Simulation summary

[PET-OMAD-S (machine-learned potential)] SnHgZnTe₃ (space group P3m1): volume = 34.7 Å³/atom
[DFT (PBE)] rhombohedral potassium hexafluoroarsenate(V), ε_[112̄0] = -3%, uniaxial: volume = 15.4 Å³/atom; vs observed: unstrained KAsF6 (R-3): volume 14.17 Å³/atom (291 K, diffraction)
[DFT (PBE)] alpha-diplatinum silicide, ε_[001] = +1.5%, uniaxial: calculated band gap = 0.00 eV
[WC] WMoO₆ (space group Cmmm), 10 GPa (remark: doubtful: the gap is so narrow that the bands may be crossed or inverted): calculated smallest direct gap = 0.032 eV
[r²SCAN+rVV10] ZrSn3Se8 (space group P-3m1): calculated smallest direct gap = 1.024 eV
[PET-OMat-S (machine-learned potential)] Ru4AsP (space group P4mm): elastic constant C44 = 49.24 GPa, Poisson's ratio (Hill average) = 0.343, longitudinal speed of sound in a polycrystal = 5.812 km/s, transverse speed of sound in a polycrystal = 2.843 km/s, elastic Debye temperature = 391.3 K
[r²SCAN+D3(BJ)] BNbO4 (space group I41/amd): lowest optical phonon at the zone centre (negative if imaginary) = 145.3 cm⁻¹, mean electronic relative permittivity = 5.451, long-wavelength refractive index (mean over directions) = 2.335, birefringence (extraordinary less ordinary index) = -0.016
[r²SCAN+rVV10] WMoN₂ (space group Pmm2), uniaxially strained by +1.5% along [010], zero transverse strain: density of states within about 0.2 eV of the Fermi level = 0.507 states/eV per atom, mean Fermi velocity = 5.472 10⁵ m/s, energy relative to the unstrained cell = 5.197 meV/atom, uniaxial stress, positive in tension = 10.95 GPa
[WC] HfTi₃Si₄ (space group Pm): density of states within about 0.2 eV of the Fermi level = 0.289 states/eV per atom
[rigid-ion Morse (force field)] ZrTi₃O₈ (space group C222), +2.4% equibiaxial strain in (010), other strain components zero: energy relative to the unstrained cell = 20.54 meV/atom, mean in-plane stress, positive in tension = 10.49 GPa
[DFT (PBE)] wurtzite ZnSe (space group P63mc): bulk modulus = 57 GPa; vs observed: ZnSe (zincblende, F-43m): bulk modulus 62 GPa (ultrasonic)
[WC] YScAlN₃ (space group P3m1): calculated band gap = 0.20 eV
[MACE-MPA-0 (machine-learned potential)] Cs₂MnS₂ (space group Ibam): volume = 34.2 Å³/atom; vs observed: volume 33.54 Å³/atom (diffraction)
[PET-OMat-S (machine-learned potential)] PtVSi (space group F4̄3m): bulk modulus = 160 GPa
[EAM (force field)] L10 FeNi: volume = 11.3 Å³/atom; vs observed: volume 11.49 Å³/atom (diffraction)
[MACE-MPA-0 (machine-learned potential)] FeBiO₃ (space group R3c) (remark: not the ground state): volume = 13.1 Å³/atom; vs observed: volume 12.48 Å³/atom (diffraction)
[PET-OMat-S (machine-learned potential)] TiHfCo₂Si₂ (space group P2₁/m): bulk modulus = 175 GPa
[HSE06@PBE] beta-SbO2 (space group C2/c), +3% uniaxial strain along [100], other dimensions held: calculated band gap = 3.17 eV; vs observed: unstrained SbO2 (Pna21): band gap 3.26 eV (powder, UV-vis absorption at room temperature)
[rVV10] AsSb3 (space group Cm), +0.5% biaxial strain in the (100) plane: longest distance from As to its first shell of neighbours = 2.791 Å
[DFT (PBEsol)] sulvanite-type copper tantalum telluride: Poisson's ratio (Hill average) = 0.232, longitudinal speed of sound in a polycrystal = 3.064 km/s, transverse speed of sound in a polycrystal = 1.809 km/s, elastic Debye temperature = 203.6 K
[HSE06@PBE] Mg₃ZnSi₂O₈ (space group R3̄m): calculated smallest direct gap = 5.474 eV
[rev-vdW-DF2] Ge2BiSb3Te8 (space group Pm), -1.6% biaxial strain in the (001) plane: lattice constant a = 7.330 Å, lattice constant b = 4.234 Å, lattice constant c = 14.21 Å, density = 6.649 g/cm³, mean distance to the nearest neighbour = 2.975 Å, shortest distance from Te to its first shell of neighbours = 2.829 Å
[r²SCAN+rVV10] BaHfTi₂O₇ (space group Imma), 12 GPa: hole mass (harmonic mean over directions) = 0.766 m_e
[DFT (PBEsol)] SbTe₃ (space group R3m), in the unit cell of BiTe₃: calculated band gap = 0.00 eV